compound	space group	system	theory	remark	result	experiment
Na4ZrCO6	C2	-	DFT (PBE)	doubtful	harmonic mean of the directional hole effective masses 3.760 m_e	-
CaCl2-type CaBr2	Pnnm	-	DFT (PBEsol)	without LO-TO splitting	highest Γ-point phonon frequency 211 cm⁻¹	-
InCu7O4	P2/m	-1% uniaxial deformation along [001]	DFT (PBEsol)	-	energy relative to the unstrained structure 0.155 meV per atom; σ (uniaxial, tension positive) -0.391 GPa	-
LuNi2Si2	I4/mmm	-	DFT (PBEsol)	-	mass density 8.202 g/cm³; avg. NN distance r_NN 2.408 Å; unit-cell parameter a 3.870 Å; c-axis lattice parameter 9.424 Å; average of the 18 shortest interatomic distances from the Lu site 3.072 Å	-
AlGaP2S8	C2	-	DFT (PBEsol)	-	calculated lowest direct band-gap energy E_dir 2.196 eV	-
HfTi3N2	Pmn21	(001)-plane biaxial strain: +1.2%	DFT (PBEsol)	-	cell volume per atom 13 Å³/atom	-
PbGe5	C2/m	-	DFT (PBE)	-	electronic DOS in a window of about ±0.4 eV centered on the Fermi energy 0.217 states/eV per atom	-
Cu2InGaO4	P2/m	-1% uniaxial deformation along [100]	DFT (LDA)	without LO-TO splitting	highest Γ-point phonon frequency 707 cm⁻¹	-
wurtzite magnesium oxide	P63mc	+1.6% uniaxial deformation along [0001]	DFT (r2SCAN)	without LO-TO splitting	highest Γ-point phonon frequency 541 cm⁻¹	unstrained MgO (rocksalt, Fm-3m): highest zone-centre phonon = 396 cm⁻¹ (single crystal, 300 K, infrared spectroscopic ellipsometry)
SrAl6HfO12	C2	-	DFT (PBE)	-	minimum first-shell distance around O 1.704 Å; maximum first-shell O–neighbour separation r_max 1.845 Å	-
MnNi2Cu	Cmmm	-	DFT (PBEsol)	not the ground state	electronic DOS in a window of about ±0.2 eV centered on the Fermi energy 1.017 states/eV per atom; mean carrier speed at the Fermi energy 2.751 10⁵ m/s; maximum atom-resolved spin moment 2.374 μB	-
Bi2FeAlO6	R3	-1.5% uniaxial strain along [0001]	DFT (PBEsol)	not the ground state	average lateral strain 0.239 %	-
BaSrTi2O6	P4/mmm	-	MACE-MPA-0 (machine-learned potential)	-	cell volume per atom 13 Å³/atom	-
delta-WN	P-6m2	-	AM05	doubtful: it includes the strain energy of another functional's geometry	enthalpy of formation -0.2 eV atom⁻¹	formation enthalpy = -24.5 kJ/mol (δ, WC-type, 298 K)
NaBiO2	P63/mmc	-	HSEsol	-	calculated VBM–CBM gap 1.1 eV	-
Ba3TiO5	I4/mcm	-	B3LYP	-	calculated VBM–CBM gap 4.5 eV	-
TiFeO3	R3c	-	DFT (PBEsol)	-	electronic DOS in a window of about ±0.2 eV centered on the Fermi energy 0.423 states/eV per atom; spin polarisation of the electronic states near the Fermi level -99.91 %; maximum atom-resolved spin moment 3.595 μB	TiFeO3 (R-3): ordered moment = 4 μB (for Fe, approximate, neutron diffraction)
Sn5Ge5Si2	Cm	+1.8% shear, axes [100] and [010]	DFT (PBE)	-	calculated VBM–CBM gap 0.0 eV	-
PZT 50/50 (Pb2ZrTiO6)	Pmm2	under 15 GPa pressure	HSEsol	-	calculated lowest direct band-gap energy E_dir 3.473 eV	-
hafnium diselenide (HfSe2)	Pa-3	-	DFT (r2SCAN)	doubtful: it includes the strain energy of another functional's geometry	enthalpy of formation -1.2 eV atom⁻¹	-
Sr3CaFe4O8	Pmmm	-	PBE+U	-	net magnetization 0.0 Bohr magnetons per atom	-
SrGeCrNbO6	F-43m	same cell size and shape as SrSnCrNbO6	DFT (PBE)	-	avg. NN distance r_NN 2.146 Å; average of the 12 shortest interatomic distances from the Ge site 2.808 Å	-
HfMoPt8	P-1	-	PET-MAD-S 1.6 (machine-learned potential)	-	cell volume per atom 16 Å³/atom	-
PdNi3Si4	Pm	-	PET-OMat-S (machine-learned potential)	-	cell volume per atom 13 Å³/atom	-